Computed values

According to WC, rock-salt niobium(IV) carbide [Fm-3m] has an atomic volume of 11.0 Å^3/atom. Measurements on it find a volume of 11.16 Å³/atom (diffraction).
According to PBE, Ta2O5 [I4/mmm] (at 2.5 GPa) has an atomic volume of 18.7 Å^3/atom. In experiments on Ta2O5 (Pmmm) at ambient pressure, the volume is 12.73 Å³/atom (diffraction).
At the PBE level, high-temperature clinoenstatite (MgSiO3) [C2/c] (+1.5% biaxial strain in the (001) plane) shows an atomic volume of 11.4 Å^3/atom. When unstrained MgSiO3 (Pbca) is measured, the volume is 10.43 Å³/atom (diffraction).
According to PBE, ordered Ga0.5Al0.5As0.5Sb0.5 [R3m] (uniaxial strain ε = +1% along [0001]) has an atomic volume of 26.9 Å^3/atom.